{"compound": "zinc blende SiGe", "space_group": "#216", "system": "at 3 GPa", "method": "GFN1-xTB (tight binding)", "volume [Å3/atom]": 22.3}
{"compound": "Y3Sc2Ga2N7", "space_group": "#139", "method": "hybrid DFT (HSE06)", "volume [Å3/atom]": 12.4}
{"compound": "CoSnCl5F", "space_group": "#1", "method": "r2SCAN+rVV10", "volume [Å3/atom]": 20.9}
{"compound": "Zr3Se2S", "space_group": "#155", "method": "GFN1-xTB (tight binding)", "volume [Å3/atom]": 21.3}
{"compound": "TaTi2Co9", "space_group": "#164", "method": "DFT (PBEsol)", "volume [Å3/atom]": 11.2}
{"compound": "GaB4As3PSb", "space_group": "#1", "method": "DFT (r2SCAN)", "volume [Å3/atom]": 15.6}
{"compound": "B2CS", "space_group": "#122", "method": "SCAN", "volume [Å3/atom]": 8.8}
{"compound": "YInBr6", "space_group": "C2", "method": "SCAN+rVV10", "volume [Å3/atom]": 32.6}
{"compound": "ScTe", "space_group": "P63/mmc", "method": "DFT (LDA)", "volume [Å3/atom]": 23.5, "observed": "volume = 24.71 Å³/atom (293 K, diffraction)"}
{"compound": "Rb2PbSe2O8", "space_group": "#166", "method": "MACE-MPA-0 (machine-learned potential)", "volume [Å3/atom]": 17.6}
{"compound": "Pd5Ge", "space_group": "#12", "method": "MACE-MPA-0 (machine-learned potential)", "volume [Å3/atom]": 15.4}
{"compound": "beta-Pt2Si", "method": "DFT (LDA)", "volume [Å3/atom]": 14.1, "observed": "Pt2Si (I4/mmm): volume = 15.49 Å³/atom (diffraction)"}
{"compound": "rock salt InAs", "space_group": "#225", "system": "(001) plane strained biaxially by +2%", "method": "hybrid DFT (HSE06)", "volume [Å3/atom]": 23.6, "observed": "unstrained InAs (F-43m): volume = 27.79 Å³/atom (diffraction)"}
{"compound": "LaNbSe4", "space_group": "#88", "method": "DFT (r2SCAN)", "volume [Å3/atom]": 28.8}
{"compound": "InGa2P3", "space_group": "Cmc21", "system": "-1.2% biaxial strain in the (100) plane", "method": "PET-MAD-S 1.6 (machine-learned potential)", "volume [Å3/atom]": 21.6}
{"compound": "SbSF", "space_group": "#62", "method": "HSE06+D3(BJ)", "volume [Å3/atom]": 18.0}
{"compound": "Sr2AuAs", "space_group": "#166", "method": "DFT (r2SCAN)", "volume [Å3/atom]": 32.5}
{"compound": "BaRh6Si4", "space_group": "#187", "method": "PET-MAD-S 1.6 (machine-learned potential)", "volume [Å3/atom]": 15.1}
{"compound": "Te5Se3O16", "space_group": "#6", "method": "r2SCAN+D3(BJ)", "volume [Å3/atom]": 15.4}
{"compound": "NaRb2TlF6", "space_group": "#148", "system": "(0001) plane strained biaxially by -0.75%", "method": "DFT (PBEsol)", "volume [Å3/atom]": 17.0}
{"compound": "HfTiVN3", "space_group": "Imm2", "method": "DFT (PBEsol)", "volume [Å3/atom]": 9.8}
{"compound": "Sr4Br3ClI4", "space_group": "P1", "method": "r2SCAN+rVV10", "volume [Å3/atom]": 40.8}
{"compound": "ZnCdCu4O6", "space_group": "#25", "method": "DFT (r2SCAN)", "volume [Å3/atom]": 10.9}
{"compound": "Ti2GeC MAX phase", "space_group": "#194", "method": "r2SCAN+SOC", "volume [Å3/atom]": 13.3}